ordered Sn0.25Si0.25Ge0.5 (No. 115), +3.6% uniaxial strain along [001] / DFT-PBE (remark: without LO-TO splitting) / highest phonon wavenumber at q = 0 (without LO–TO splitting) 349 cm-1
GeSi7 (Amm2) / DFT-PBEsol (remark: without LO-TO splitting) / highest phonon wavenumber at q = 0 (without LO–TO splitting) 500 cm-1
ZrTi6N7 (No. 12) / SevenNet-l3i5 (machine-learned potential) (remark: without LO-TO splitting) / highest phonon wavenumber at q = 0 (without LO–TO splitting) 604 cm-1
HgTe (No. 186) / DFT-PBEsol (remark: without LO-TO splitting) / highest phonon wavenumber at q = 0 (without LO–TO splitting) 136 cm-1; vs expt.: HgTe (zinc blende, F-43m): highest zone-centre phonon 116 cm⁻¹ (film, 1.5 K, resonant Raman scattering)
ordered Ge0.75Si0.25 (No. 164) / Tersoff (force field) (remark: without LO-TO splitting) / highest phonon wavenumber at q = 0 (without LO–TO splitting) 429 cm-1
NaBiZr2O6 (No. 146) / DFT-r2SCAN (remark: without LO-TO splitting) / highest phonon wavenumber at q = 0 (without LO–TO splitting) 775 cm-1
InAl2P2As (No. 119) / DFT-PBEsol (remark: without LO-TO splitting) / highest phonon wavenumber at q = 0 (without LO–TO splitting) 418 cm-1
Ge7C (No. 156) / GFN1-xTB (tight binding) (remark: without LO-TO splitting) / highest phonon wavenumber at q = 0 (without LO–TO splitting) 525 cm-1
RbNaBi2O4 (No. 5) / SevenNet-0+D3(BJ) (machine-learned potential) (remark: doubtful: it relaxed to a cell whose proportions differ from the given one's by over 8%; without LO-TO splitting) / highest phonon wavenumber at q = 0 (without LO–TO splitting) 516 cm-1
SnZnSeTe (P3m1) / WC (remark: without LO-TO splitting) / highest phonon wavenumber at q = 0 (without LO–TO splitting) 195 cm-1
rhombohedral KO3I / DFT-PBEsol (remark: without LO-TO splitting) / highest phonon wavenumber at q = 0 (without LO–TO splitting) 688 cm-1
Na2ZrWCl6 (No. 164) / MACE-MPA-0 (machine-learned potential) (remark: doubtful: it relaxed to a cell whose proportions differ from the given one's by over 8%; without LO-TO splitting) / highest phonon wavenumber at q = 0 (without LO–TO splitting) 277 cm-1